With r2SCAN, we obtain for hafnium diboride (P6/mmm) (keeping the AlB2 lattice) a density of states within about 0.2 eV of the Fermi energy of 0.079 states/eV per atom.

Calculations on InAlAs2 (P-3m1) (at 3 GPa) with rVV10 yield a V/N of 24.7 A^3/atom.

With PBEsol+U, we obtain for vanadium monoxide (R-3m) a net spin moment of 0.00 μB per atom.

With r2SCAN, we obtain for VTiO4 (P2_1/c) (-0.5% equibiaxial strain in (001)) a V/N of 10.1 A^3/atom.

Calculations on a sheet of TaWS4 (-0.75% uniaxial strain in its plane, at right angles to a shortest lattice vector) with PBEsol yield a lowest Γ-point phonon frequency excluding acoustic modes (imaginary reported as negative) of 115.3 cm-1.

With r2SCAN, we obtain for Mg2GeSnO6 (Cc) a directional harmonic mean hole mass ⟨1/m_h*⟩⁻¹ of 4.437 m_e.

With HSE03, we obtain for an isolated sheet of chromium germanium telluride a net spin moment of 0.60 μB per atom.

As measured, unstrained SiC (P3m1) has a volume of 10.35 Å³/atom (diffraction). Calculations on 14H-silicon carbide (P3m1) (+0.8% strain applied along the [1-100] axis) with PBEsol yield a V/N of 10.4 A^3/atom.